Simulation summary

r2SCAN run on BeCo2O4 [P-3m1, No. 164] finished: average volume per atom = 8.1 Å3/atom
r2SCAN run on SrMgPd2Ag [Pmmn, No. 59], no spin finished: average volume per atom = 20.8 Å3/atom
r2SCAN+rVV10 run on Cs3CaSnCl7 [I4mm, No. 107] finished: average volume per atom = 34.4 Å3/atom
r2SCAN+rVV10 run on tetragonal TlInSe2 finished: average volume per atom = 27.9 Å3/atom [measured: volume = 27.90 Å³/atom (diffraction)]
optB86b-vdW run on PbO2 [P-3m1, No. 164] finished: average volume per atom = 14.8 Å3/atom [measured: PbO2 (P42/mnm): volume = 13.88 Å³/atom (diffraction)]
r2SCAN run on LaNiIn [C2/m] finished: average volume per atom = 22.8 Å3/atom
r2SCAN run on Sm2Cu3Sn6 [I4mm, No. 107] finished: average volume per atom = 22.9 Å3/atom
BEEF-vdW run on β-MgPd3 [Pm-3m] finished: average volume per atom = 16.1 Å3/atom
r2SCAN+rVV10 run on KTa(BO3)2 [R-3, No. 148] finished: average volume per atom = 12.2 Å3/atom
r2SCAN+rVV10 run on CsCu2Cl3 [Cmcm, No. 63] finished: average volume per atom = 24.4 Å3/atom [measured: volume = 26.35 Å³/atom (diffraction)]
r2SCAN run on K2Bi3F11 [Cm, No. 8] finished: average volume per atom = 16.0 Å3/atom
r2SCAN run on LaPt3 [Pm-3m] finished: average volume per atom = 18.7 Å3/atom [measured: volume = 16.91 Å³/atom (diffraction)]
r2SCAN run on ErAl3C3 [P6_3/mmc, No. 194] finished: average volume per atom = 12.3 Å3/atom
r2SCAN run on Rb2Li3InS4 [P4_2/nnm, No. 134] finished: average volume per atom = 23.5 Å3/atom
r2SCAN run on AlB2-type ThAl2 finished: average volume per atom = 23.4 Å3/atom [measured: volume = 23.13 Å³/atom (diffraction)]
r2SCAN+rVV10 run on Pt3O4 [Pm-3n, No. 223] finished: average volume per atom = 12.4 Å3/atom
rev-vdW-DF2 run on TaSeS [P3m1] finished: average volume per atom = 20.8 Å3/atom
r2SCAN run on NpGe3 [P4/mmm] finished: average volume per atom = 19.4 Å3/atom
BEEF-vdW run on PaAl4 [I4/mmm, No. 139] finished: average volume per atom = 19.4 Å3/atom
r2SCAN run on Ba2SrPd2 [R-3m, No. 166] finished: average volume per atom = 39.6 Å3/atom
r2SCAN run on Rh2Ga2Ge [P-3m1, No. 164] finished: average volume per atom = 15.5 Å3/atom
r2SCAN run on NaIr2P2 [I4/mmm, No. 139] finished: average volume per atom = 18.3 Å3/atom
r2SCAN+rVV10 run on KZnAs [P4/nmm, No. 129] finished: average volume per atom = 23.6 Å3/atom [measured: KZnAs (P63/mmc): volume = 26.43 Å³/atom (diffraction)]
r2SCAN run on Tm2Cu2In [P4/mbm, No. 127] finished: average volume per atom = 20.1 Å3/atom
r2SCAN run on Er4Cu(C2O4)2(HPO3)4(OH)·7H2O [P1, No. 1] finished: average volume per atom = 10.3 Å3/atom
r2SCAN run on CaCuOCl [Cmcm] finished: average volume per atom = 19.8 Å3/atom
r2SCAN+D4 run on HfNAt [Pmmn, No. 59] finished: average volume per atom = 25.2 Å3/atom
r2SCAN+rVV10 run on ThZr3Sb [Cmcm, No. 63] finished: average volume per atom = 26.0 Å3/atom
r2SCAN run on BaMg2Pb2 [I4/mmm, No. 139] finished: average volume per atom = 31.1 Å3/atom [measured: BaMg2Pb2 (P4/nmm): volume = 30.27 Å³/atom (diffraction)]
HSE06+D3 run on BiSbBr6 [R3, No. 146] finished: average volume per atom = 33.3 Å3/atom
r2SCAN+rVV10 run on elpasolite Cs2NaLaCl6 [Fm-3m] finished: average volume per atom = 32.2 Å3/atom
HSE06+D3 run on Cs2Ba2Mg3(CO3)6 [R-3, No. 148] finished: average volume per atom = 13.2 Å3/atom